Calculated properties

* delta′-SrSiO₃ (P2₁/c): r2SCAN elastic shear modulus 45.1 GPa, Young's modulus E 115 GPa, Poisson's ratio ν 0.28, mass per unit volume 3.98 g/cc, bulk modulus 85.4 GPa, AU 0.25 [experiment: SrSiO3 (Pm-3m): bulk modulus 211 GPa (diamond-anvil cell P-V data); SrSiO3 (hexagonal SrSiO3): density 3.65 g/cm³ (single crystal)]
* Y2Sc4Ni3C3 (C2/c): r2SCAN mean Bader atomic volume of yttrium 15.6 Å3, mean Bader atomic volume of scandium 10.2 Å3, mean Bader atomic volume of nickel 22.2 Å3, mean Bader atomic volume of carbon 17.1 Å3
* monoclinic Ca3 O6 Ru1 (P2₁/c): r2SCAN stiffness matrix element C44 67.1 GPa, stiffness matrix element C55 46.6 GPa, stiffness matrix element C66 56.5 GPa, stiffness matrix element C15 -0.8 GPa, stiffness matrix element C25 13.9 GPa, stiffness matrix element C35 -18.3 GPa
* rhombohedral Pa1 Pu2 Zn6 (R-3m): r2SCAN ε″ (interband, 3 eV) 15, ε″ (interband, 5 eV) 7.6
* trigonal C1 F2 Sm1 Tb1 (P3m1): r2SCAN electron density-of-states effective mass 1.4 m_e, effective conduction band density of states (300 K) 4e+19 per cm³, energy of the next conduction band above the lowest one 3.01 eV, hole mass 2.5 m_e, hole DOS mass mdh 9.0 m_e, 300 K effective density of valence-band states NV 6.8e+20 per cm³
* orthorhombic Ag1 Rb2 Sb1 (Cmcm): r2SCAN+rVV10 occupation n_4p per Rb atom 6.0, band center ε_4p − E_VBM of occupied Rb states -11.91 eV, occupation n_4d per Ag atom 9.9, band center ε_4d − E_VBM of occupied Ag states -3.83 eV, occupation n_5s per Sb atom 1.7, band center ε_5s − E_VBM of occupied Sb states -8.07 eV
* rhombohedral S1 Se1 Ta1 (R3m): r2SCAN+rVV10 log-log slope of magnetic moment versus volume 0.83, bulk modulus 37.9 GPa
* rhombohedral Np1 O12 Y6 (R-3): r2SCAN+U ⟨q_Bader⟩(Y) 2.24 e, ⟨q_Bader⟩(Np) 2.82 e, ⟨q_Bader⟩(O) -1.35 e
* orthorhombic Ca1 Fe2 O4 (Pmmn): r2SCAN+U shifted to the HSE06 gap refractive index in the long-wavelength limit 2.03, ion-clamped dielectric constant 4.12, real part of the complex refractive index at 589 nm 2.11, double refraction at long wavelengths 0.121, optical birefringence at 589 nm 0.152, direct-transition absorption onset at α = 1 × 10⁴ cm⁻¹ 3.74 eV
* bcc Cu: r2SCAN mean Bader atomic volume of copper 11.5 Å3
* Sc3TiO6 (P-1): r2SCAN+U elastic shear modulus 68.3 GPa, Young's modulus E 183 GPa, Poisson's ratio ν 0.34, mass per unit volume 3.96 g/cc, bulk modulus 184 GPa, AU 0.28
* LaCu6 (P21/c): r2SCAN bulk modulus B0 105 GPa